When CaTm12H4O11F12 (space group P3m1) is calculated with DFT (r2SCAN), the atomic volume is 12.4 Å3/atom.
We ran r²SCAN+rVV10 on PoO4Se (space group Pmc2_1, orthorhombic) and found that its atomic volume is 14.1 Å3/atom.
We ran DFT (r2SCAN) on tantalum niobium indium antimonide (TaNb5InSb) (space group Cmmm, orthorhombic) and found that its atomic volume is 18.6 Å3/atom.
In experiments on MgTe2 (Pa-3), the volume is 28.89 Å³/atom (diffraction). We ran r²SCAN+rVV10 on pyrite-type MgTe2 (space group Pa-3, cubic) and found that its atomic volume is 29.1 Å3/atom.
We ran r²SCAN+rVV10 on InSb3O6 (space group P2_1/c, monoclinic) and found that its atomic volume is 16.0 Å3/atom.
When BiGe2O6 (space group P-31m, trigonal) (NSP calculation) is calculated with r²SCAN+rVV10, the atomic volume is 11.3 Å3/atom.
We ran r²SCAN+rVV10 on InBa4Sb3O12 (space group P4/mmm, tetragonal) and found that its atomic volume is 14.7 Å3/atom.
In the lab, La2NiO4 (Cmce) shows a volume of 13.47 Å³/atom (diffraction). We ran r²SCAN+U on lanthanum nickel oxide (La2NiO4) (space group Immm, orthorhombic) and found that its atomic volume is 14.5 Å3/atom.